According to revPBE, rock-salt gadolinium monoarsenide has a lattice parameter a of 5.935 angstrom. Experimentally, GdAs (Fm-3m) has a = 5.854 Å.

According to DFT (r2SCAN), Ru2Ge3 (space group P-4c2) has a cohesion energy of 5.16 eV per atom.

At the DFT (LDA) level, Ce15B8N25 (space group R-3c) shows a Ce spin magnetic moment ms of 0.00 Bohr magnetons.

According to HSE06+D3, chalcopyrite zinc germanium diarsenide (space group I-42d) has a calculated direct gap Eg^dir of 1.27 eV. When it is measured, the band gap is 1.15 eV.

According to SCAN, manganese tetraboride (space group P21/c) has an atomic volume of 7.1 Å³/atom. Measurements on MnB4 (C2/m) find a volume of 7.33 Å³/atom (diffraction).

According to DFT-PBEsol, Heusler Co2FeGa has an atomic volume of 11.2 Å³/atom. Measurements on it find a volume of 11.80 Å³/atom (diffraction).

At the r2SCAN+D3 level, molybdenum(III) bromide (space group Pmmn) shows a lattice parameter a of 6.139 angstrom, a length of lattice vector b of 11.447 angstrom and a lattice parameter c of 6.610 angstrom. In the lab, it shows a = 6.06, b = 11.423, c = 6.595 Å (diffraction, on the paper's own axes).

At the PET-OMat (a learned potential that was trained on PBE), at its own relaxed structure and not DFT's level, Cr3B4 (space group Immm) shows an atomic volume of 8.0 Å³/atom. As measured, it has a volume of 8.20 Å³/atom (diffraction).

According to B3LYP, wulfenite (lead(II) molybdate) (space group I41/a) has a compression modulus of 66 GPa. Experiment gives PbMoO4 (I41/a) a bulk modulus of 72.4 GPa (wulfenite, single crystal, 298 K, adiabatic).

According to PBE0, defect chalcopyrite cadmium indium telluride (on the r2SCAN+rVV10 structure) has a calculated VBM–CBM gap of 2.26 eV. Experiment gives CdIn2Te4 (I-4) a band gap of 1.15 eV (indirect).

At the DFT-PBEsol level, strontium lithium aluminum nitride (space group P-1) shows an E_form of -1.25 eV per atom.

At the AM05 level, thorium oxide selenide (space group P4/nmm) shows a lattice parameter a of 3.997 angstrom and a lattice parameter c of 7.004 angstrom. When it is measured, a = 4.04, c = 7.02 Å (PbFCl type).